First-principles data

Task: estimate the rVV10 result for In4Se3S (R3m) (at 1 GPa).
Answer: calculated electronic band gap 0.15 eV

Task: estimate the MACE-MPA-0 (machine-learned potential) result for In4Al3Sb4As3 (R3m).
Answer: elastic stiffness constant C44 16.34 GPa, Poisson's ratio ν_H in the Hill approximation 0.316, Vickers hardness predicted by an empirical model 2.934 GPa, isotropic aggregate V_P 3.842 km s⁻¹, polycrystalline shear wave velocity 1.993 km s⁻¹ and Debye temperature from elastic constants 212.9 K

Task: estimate the HISS result for intermetallic NbPt2 (Immm).
Answer: atomic volume 15.5 Å³ per atom
As measured, it has a volume of 15.60 Å³/atom (diffraction).

Task: estimate the vdW-DF result for Cs2Ca2AsSb (P4mm).
Answer: atomic volume 41.8 Å³ per atom

Task: estimate the r2SCAN+SOC result for intermetallic NbMo5PtAl (Pmm2).
Answer: atomic volume 15.6 Å³ per atom

Q: What does HSE06+D3 give for HfSnS4 (hafnium tin sulfide) (P3m1) (+3% uniaxial strain along [1-100])?
A: The average strain perpendicular to the loading direction is -0.602 %.

Task: estimate the PBEsol result for Sc6RuP2 (P-62m).
Answer: DOS near E_F (about ±0.2 eV) 1.150 states/eV per atom, modulus of rigidity (Hill average) 44.22 GPa, VRH Young's modulus 115.1 GPa, elastic stiffness constant C11 148.0 GPa, elastic stiffness constant C12 87.84 GPa and elastic stiffness constant C13 67.02 GPa

Q: What does PBEsol give for Ba4BiAsO8 (Cmmm) (+1.5% uniaxial strain along [100])?
A: The strain energy is 1.375 meV per atom and the stress along the uniaxial loading direction (positive for tension) is 1.778 GPa.

Q: What does HSE06 give for intermetallic Mg3Zn2Sn (P4/mmm)?
A: The formation energy from the elements is -0.06 eV/atom.

Task: estimate the SCAN+rVV10 result for Sn2SSe (R-3m).
Answer: atomic volume 25.6 Å³ per atom

Q: What does DD-r2SCANH give for Sn2GeS3Se3 (P3m1)?
A: The calculated lowest direct band-gap energy E_dir is 1.502 eV.

Task: estimate the HSE06 result for Ca2PtO4 (Imma).
Answer: calculated lowest direct band-gap energy E_dir 2.879 eV

Q: What does r2SCAN+D3(BJ) give for Sn2S2SeTe (P3m1)?
A: The atomic volume is 25.9 Å³ per atom.

Task: estimate the PBEsol result for intermetallic CsNa2Bi (R-3m) (remark: without LO-TO splitting).
Answer: maximum zone-center phonon frequency (no LO-TO splitting) 164 cm^-1

Q: What does PBEsol give for MgCdHgCuO4 (Cm)?
A: The net magnetization is 0.12 μB/atom.

Q: What does r2SCAN give for intermetallic ScCu4Au (F-43m) (on the lattice of ScNi4Au)?
A: The average nearest-neighbour interatomic distance is 2.522 angstrom and the average distance from the Cu site to its 6 nearest neighbors is 2.388 angstrom.

Q: What does HSE06 give for Sc2InAlN4 (scandium indium aluminum nitride) (P4mm)?
A: The calculated electronic band gap is 1.29 eV.

Task: estimate the r2SCAN+rVV10 result for intermetallic CrRh4 (I4/m).
Answer: DOS near E_F (about ±0.2 eV) 0.948 states/eV per atom, spin polarization near the Fermi level 24.46 % and largest local magnetic moment (spin contribution) 2.837 μ_B

Task: estimate the HSE12s result for Si2GeSn (Cm).
Answer: calculated lowest direct band-gap energy E_dir 0.510 eV

Q: What does PBEsol give for intermetallic WPtAg (P4/nmm) (-1.2% biaxial strain in the (001) plane)?
A: The DOS near E_F (about ±0.2 eV) is 0.441 states/eV per atom, the strain energy is 5.997 meV per atom and the average in-plane stress (tensile positive) is -5.039 GPa.

Task: estimate the Stillinger-Weber (force field) result for Hg7S5Se2 (R3m).
Answer: atomic volume 25.9 Å³ per atom

Q: What does PBEsol give for HfZr2N (hafnium zirconium nitride) (C2) (-0.5% uniaxial strain along [100])?
A: The lowest optical phonon frequency at Γ (imaginary shown as negative) is 83.75 cm^-1.

Task: estimate the vdW-DF result for ScZr2Si (scandium zirconium silicide) (I-4m2) (remark: doubtful: it includes the strain energy of another functional's geometry).
Answer: formation energy from the elements -0.28 eV/atom

Q: What does PBEsol give for B3 MgTe (+1.6% biaxial strain in the (001) plane)?
A: The strain energy is 1.708 meV per atom and the average in-plane stress (tensile positive) is 0.504 GPa.